DFT results

Crystal; Symmetry; Case; Functional; Remark; Highest optical phonon frequency at Γ [cm^-1]; experiment
KMgScN2; P-4m2; +1.6% uniaxial strain along [001]; AM05; without LO-TO splitting; 505; -
GaSe; -; freestanding sheet; PBE; without LO-TO splitting; 294; -
TiMoN2; P3m1; -; PET-OMat-S (machine-learned potential); without LO-TO splitting; 606; -
Ga4AsPSb2; Pm; -; PBE+D3; "doubtful: the cell isn't fully relaxed; without LO-TO splitting"; 344; -
Al3BN4; P-43m; (001) biaxial strain, ε = +3.6%; PBEsol; without LO-TO splitting; 747; -
trigonal Te; P3121; at 8 GPa; PBE+D3; "doubtful: it relaxed to a cell whose proportions differ from the given one's by over 8%; without LO-TO splitting"; 136; Te (hexagonal (trigonal) tellurium, P3121) at ambient pressure: highest zone-centre phonon = 141.1 cm⁻¹ (Raman)
tetragonal zircon BiVO4; -; uniaxial strain ε = -1.2% along [110]; PBE; without LO-TO splitting; 839; unstrained BiVO4 (I41/amd): highest zone-centre phonon = 858 cm⁻¹ (Raman)
TaTiN2; Imm2; -; PET-OMat-S (machine-learned potential); without LO-TO splitting; 594; -
AlCd2; I4/mmm; same cell size and shape as AlAu2; MACE-MPA-0 (machine-learned potential); without LO-TO splitting; 291; -
AgAs2; I4/mcm; -; MACE-MPA-0 (machine-learned potential); without LO-TO splitting; 202; -
cooperite (PtS); -; -; rev-vdW-DF2; without LO-TO splitting; 469; -
LiPt2InF8; I422; -; MACE-MPA-0 (machine-learned potential); without LO-TO splitting; 459; -
WGe2; I4/mmm; -; r²SCAN; without LO-TO splitting; 274; -
PbSnSe2; R-3m; -; LDA; without LO-TO splitting; 145; -
SnSiGe2; I-42d; -; PBE; without LO-TO splitting; 375; -
Al2CS; R3m; uniaxial strain ε = +2% along [11-20]; optB86b-vdW; without LO-TO splitting; 723; -
β-Si3N4; P6_3/m; -; PBEsol; without LO-TO splitting; 1040; highest zone-centre phonon = 1047 cm⁻¹ (Raman)
TaWAs2; Pmm2; (100) biaxial strain, ε = -3.6%; PBEsol; without LO-TO splitting; 290; -
Si2CGe; P-4m2; +2% biaxial strain in the (001) plane, other dimensions held; PET-OMAD-S (machine-learned potential); without LO-TO splitting; 594; -
InAlSb2; P-4m2; uniaxial strain ε = -1% along [100]; PET-MAD-S 1.6 (machine-learned potential); without LO-TO splitting; 311; -
Al2NP; R3m; +1.6% [1-100] uniaxial strain, lateral dimensions fixed; r²SCAN; without LO-TO splitting; 652; -
Ag2SiO3; Cmcm; -; PBEsol; without LO-TO splitting; 1077; -
InGa2PBi2; I-4m2; -; PBE; without LO-TO splitting; 272; -
rutile SnO2; P42/mnm; -; PET-OMat-S (machine-learned potential); without LO-TO splitting; 704; highest zone-centre phonon = 779.5 cm⁻¹ (rutile, powder, 80 K, Raman spectroscopy)
B2NAs; P-6m2; -; vdW-DF-C09; without LO-TO splitting; 1200; -
SiGe; R3m; -; PET-MAD-S 1.6 (machine-learned potential); without LO-TO splitting; 462; Si0.5Ge0.5 (diamond-type random alloy, Fd-3m): highest zone-centre phonon = 490 cm⁻¹ (film, 300 K, Raman scattering)
IrPdSi2; Pmc21; -; MACE-MPA-0 (machine-learned potential); without LO-TO splitting; 374; -
Ti2MoNi; Fm-3m; -; PET-OMAD-S (machine-learned potential); without LO-TO splitting; 257; -
Pt2Pd2Si3Ge; Pm; -; PET-OMat-S (machine-learned potential); without LO-TO splitting; 367; -
PtS2; -; freestanding sheet, in-plane strain: +2.4%, biaxial; PET-MAD-S 1.6+D3(BJ) (machine-learned potential); without LO-TO splitting; 322; -
Si; -; -; GFN1-xTB (tight binding); without LO-TO splitting; 440; highest zone-centre phonon = 520 cm⁻¹ (Raman scattering)
orthorhombic perovskite KNbO3; -; -; PBEsol; "doubtful: the cell may not be fully relaxed; without LO-TO splitting"; 574; highest zone-centre phonon = 601 cm⁻¹ (orthorhombic perovskite, ceramic, Raman)